crystal	space group	case	theory	remark	result	measured
BaH2SiP4O14	P-1	-	PBE0	-	computed widest gap near the Fermi level 8.630 eV; computed gap between filled and empty levels 8.630 eV	-
MgO$_5$TiZr	#8	neutral point defect Vac$_{\mathrm{Ti}}$ (site 2 of 2), 48-atom supercell	HSE12	-	computed widest gap near the Fermi level 3.038 eV; computed gap between filled and empty levels 3.038 eV; net spin moment of the cell 2 μB; largest spin moment on one atom 0.635 μB	-
1T-hafnium(IV) sulfide	#164	-	CAM-B3LYP	-	computed widest gap near the Fermi level 4.563 eV; computed gap between filled and empty levels 4.563 eV	band gap = 1.96 eV (1T octahedral layered)
trigermanium tetranitride	#141	-	DFT (LDA)	-	computed widest gap near the Fermi level 2.067 eV; computed gap between filled and empty levels 2.067 eV	-
zinc-blende aluminium nitride	-	point defect Pd$_{\mathrm{Al}}$, substitution level 1/27	hybrid DFT (HSE06)	doubtful	computed widest gap near the Fermi level 1.624 eV	undoped AlN (zincblende, F-43m): band gap = 5.34 eV
Sc$_2$SrTe$_4$	#11	-	r²SCAN+rVV10	-	computed widest gap near the Fermi level 0.398 eV; computed gap between filled and empty levels 0.398 eV	-
MoS$_3$SeW	#44	Mo-site vanadium (site 1 of 2), substitution level 1/4	HSE06+D3(BJ)	-	computed widest gap near the Fermi level 0.919 eV; computed gap between filled and empty levels 0.000 eV	-
GaInN$_3$Sc	#8	-	B1WC	-	computed widest gap near the Fermi level 2.411 eV; computed gap between filled and empty levels 2.411 eV	-
AgBr$_4$H$_2$Rb	#23	-	DFT (r2SCAN)	-	computed widest gap near the Fermi level 3.467 eV; computed gap between filled and empty levels 3.467 eV	-
GaLiSe$_4$Zn$_2$	#121	neutral point defect Ga$_{\mathrm{Zn}}$, 40-atom supercell	DFT (PBEsol)	-	computed widest gap near the Fermi level 1.473 eV; computed gap between filled and empty levels 0.000 eV	-
AgCl$_6$CrTl$_2$	#12	neutral point defect Cr$_{\mathrm{i}}$, 30-atom supercell	hybrid DFT (HSE06)	-	computed widest gap near the Fermi level 0.882 eV; computed gap between filled and empty levels 0.527 eV; net spin moment of the cell 15 μB; largest spin moment on one atom 3.537 μB	-
Ge$_3$SnTe$_4$	#6	point defect Cu$_{\mathrm{Ge}}$ (site 2 of 3), substitution level 1/12	hybrid DFT (HSE06)	-	computed widest gap near the Fermi level 0.449 eV; computed gap between filled and empty levels 0.000 eV	-
PbSe$_2$Sr	#123	-	hybrid DFT (HSE06)	-	computed widest gap near the Fermi level 1.330 eV; computed gap between filled and empty levels 1.330 eV	-
Sr2PbO4-type dicadmium stannate	-	Sn-site vanadium, substitution level 1/4	HISS	-	computed widest gap near the Fermi level 3.431 eV; computed gap between filled and empty levels 3.431 eV; net spin moment of the cell 1 μB; largest spin moment on one atom 0.859 μB	-
brownmillerite-type C2A	-	point defect Na$_{\mathrm{Al}}$ (4-fold site), substitution level 1/8	ωB97X	doubtful: the moment doesn't fit the electron count, so bands are partly filled on this k-mesh	computed widest gap near the Fermi level 3.648 eV; computed gap between filled and empty levels 0.000 eV; net spin moment of the cell 1.5 μB; largest spin moment on one atom 0.568 μB	-
F$_3$Li$_2$Rb	#139	-	WC	-	computed widest gap near the Fermi level 7.203 eV; computed gap between filled and empty levels 7.203 eV	-
AlGaN$_3$Sc	#36	neutral point defect Vac$_{\mathrm{N}}$ (next to 2 Al and 2 Ga), 24-atom supercell	TASK	-	computed widest gap near the Fermi level 2.129 eV; computed gap between filled and empty levels 0.000 eV	-
AlAs$_3$Ga$_2$	#157	point defect Si$_{\mathrm{Ga}}$ (site 1 of 2), substitution level 1/12	hybrid DFT (HSE06)	-	computed widest gap near the Fermi level 1.186 eV; computed gap between filled and empty levels 0.000 eV	-
K2SrCd2O4	C2/m	Rb substituting for K, 1 in 6	hybrid DFT (HSE06)	-	computed widest gap near the Fermi level 2.716 eV; computed gap between filled and empty levels 2.716 eV	-
Ga$_4$In$_4$S$_3$Se$_5$	#156	neutral point defect S$_{\mathrm{Se}}$ (site 1 of 5), 48-atom supercell	r²SCAN+D3(BJ)	-	computed widest gap near the Fermi level 1.086 eV; computed gap between filled and empty levels 1.086 eV	-
As$_2$CdCs$_2$Sr	#115	neutral point defect Ar$_{\mathrm{i}}$, 48-atom supercell	hybrid DFT (HSE06)	-	computed widest gap near the Fermi level 1.286 eV; computed gap between filled and empty levels 1.286 eV	-
Br$_3$SbSr$_3$	#221	-	B1WC	-	computed widest gap near the Fermi level 2.344 eV; computed gap between filled and empty levels 2.344 eV	-
Pb$_7$S$_5$Se$_2$	#2	neutral point defect Pb$_{\mathrm{i}}$, 28-atom supercell	HISS+SOC	doubtful	computed widest gap near the Fermi level 0.281 eV	-
chalcopyrite silver aluminium diselenide	-	point defect Co$_{\mathrm{Al}}$, 25% Co substitution	hybrid DFT (HSE06)	-	computed widest gap near the Fermi level 1.856 eV; computed gap between filled and empty levels 0.000 eV; largest spin moment on one atom 2.509 μB	undoped AgAlSe2 (I-42d): band gap = 2.7 eV (powder, diffuse reflectance)
CuAu-ordered CuInS2	P-4m2	Sb substituting for In, 12.5% Sb	DFT (PBEsol)	-	computed widest gap near the Fermi level 0.504 eV; computed gap between filled and empty levels 0.504 eV	undoped CuInS2 (I-42d): band gap = 1.55 eV (bulk)
Zn6Se5Te	Cm	As substituting for Se (site 3 of 5), 1 in 15	hybrid DFT (HSE06)	-	computed widest gap near the Fermi level 1.810 eV; computed gap between filled and empty levels 0.000 eV	-
Cu$_2$MgS$_4$Si	#31	point defect Rh$_{\mathrm{Cu}}$, substitution level 1/8	r²SCAN+rVV10	-	computed widest gap near the Fermi level 0.896 eV; computed gap between filled and empty levels 0.823 eV	undoped Cu2MgS4Si (orthorhombic, Pmn21): band gap = 3.2 eV
Al6NP4As	Pm	neutral P-on-As antisite, 48-atom cell	DFT (r2SCAN)	-	computed widest gap near the Fermi level 0.662 eV; computed gap between filled and empty levels 0.662 eV	-
CsFeMo₂O₈	P3̄	neutral interstitial Cu, simulation box of 36 atoms	AM05	not the ground state; doubtful	computed widest gap near the Fermi level 0.881 eV	-
HfN$_2$Zn	#156	point defect Si$_{\mathrm{N}}$ (6-fold site), substitution level 1/18	optB86b-vdW	-	computed widest gap near the Fermi level 0.914 eV; computed gap between filled and empty levels 0.095 eV	-
GeS$_7$Sb$_4$	#164	neutral point defect Ge$_{\mathrm{i}}$, 36-atom supercell	rev-vdW-DF2	-	computed widest gap near the Fermi level 0.361 eV; computed gap between filled and empty levels 0.000 eV	-
Ir$_2$P$_2$Sr	#145	point defect Pt$_{\mathrm{Ir}}$ (site 2 of 2), substitution level 1/18	hybrid DFT (HSE06)	-	computed widest gap near the Fermi level 0.396 eV; computed gap between filled and empty levels 0.000 eV	-